Simulation summary

Within OFR2, neutral interstitial antimony (Sb$_\text{i}$) in ordered In$_{0.75}$Ga$_{0.25}$Sb [C2] (24-atom host supercell) (remark: doubtful: a label or description may not fit the structure that was computed) is found to have a near-Fermi-level density of states (DOS, window half-width ≈ 0.4 eV) of 0.423 states/eV per atom.

Within HSE06, Hg$_{2}$MgSe$_{3}$ [Cm] is found to have an electron band mass of 0.08 m0.

Within r²SCAN, Ni$_{4}$Si$_{4}$Ti$_{3}$ [C2/m] is found to have a unit cell dimension a of 7.285 angstrom, a length of lattice vector b of 12.11 angstrom and a lattice parameter c of 3.705 angstrom.

Within GGA-PBEsol, neutral helium at an interstitial site (He$_\text{i}$) in B2 InYb (32-atom host supercell) (remark: doubtful: the average over energy may be far from the value at the Fermi level itself, and can even change the other way) is found to have a near-Fermi-level density of states (DOS, window half-width ≈ 0.4 eV) of 4.737 states/eV per atom.

As$_{2}$CdCs$_{2}$K$_{2}$ [R$\bar{3}$m] was studied in GGA-PBEsol, where its elastic tensor component C$_{33}$ equals 33.72 GPa, its elastic tensor component C$_{44}$ equals 3.76 GPa, its highest zone-center phonon frequency of the computed cell equals 256.9 cm⁻¹, its Poisson's ratio ν$_{H}$ in the Hill approximation equals 0.320, its v$_{L}$ (polycrystal) equals 2.544 km s⁻¹ and its shear sound speed (polycrystalline) equals 1.310 km s⁻¹.

Al$_{2}$NiW [Fm$\bar{3}$m] was studied in r²SCAN, where its unit cell dimension a equals 6.013 angstrom.

A neutral In-on-Zr antisite in ZrIn6 [Fm-3m] (28-atom cell, In-rich) was studied in r2SCAN+SOC (remark: doubtful: it includes the strain energy of another functional's geometry), where its defect formation energy equals 1.05 eV.

Within r²SCAN, an Al$_{3}$Co$_{2}$Nb(1 1 0) slab [P4/mmm] (slab thickness = 6.0 Å) is found to have a vacuum work function of 4.56 eV.

Experiment gives KTaO3 (Pm-3m) a band gap of 3.5 eV (powder, diffuse reflectance). KTaO3 [Pm-3m] was studied in PBE0, where its calculated energy gap equals 4.25 eV.

Ag$_{3}$Co$_{4}$Ir [P3m1] was studied in HSE06 (remark: doubtful: it includes the strain energy of another functional's geometry), where its enthalpy of formation equals 0.06 eV per atom.

Within PET-OMat-S (machine-learned potential), CaPd$_{4}$Sn$_{2}$ [I4/mcm] is found to have a V/N of 20.1 Å^3/atom.

Bi substituting for V in a sheet of TiV2Se6 (1 in 6) was studied in r²SCAN (remark: doubtful), where its vacuum work function equals 5.34 eV.

AlHRbSb [R3m] was studied in HSE06, where its calculated energy gap equals 2.44 eV.

Within WC, a selenium substitutional on iodine (SeI) in Cs$_{2}$I$_{6}$ScTl [R$\bar{3}$] (1 of 18 replaced) (remark: doubtful: it includes the strain energy of another functional's geometry) is found to have an energy of substitution of 1.63 eV.

Within GGA-PBEsol, F$_{3}$Ir$_{2}$O$_{2}$ [C2/c] is found to have a Θ$_{D}$ (elastic) of 346.6 K.

Within r²SCAN, Au substituting for Hg (7-fold site) in CsHg [P-1] (1 in 16) is found to have a unit cell dimension a of 7.269 angstrom, a length of lattice vector b of 7.535 angstrom, a lattice parameter c of 7.658 angstrom, an average distance from the dopant site to its 2 nearest neighbors of 2.928 angstrom and a ΔV$_{atom}$/V$_{atom}$ of -1.640 %.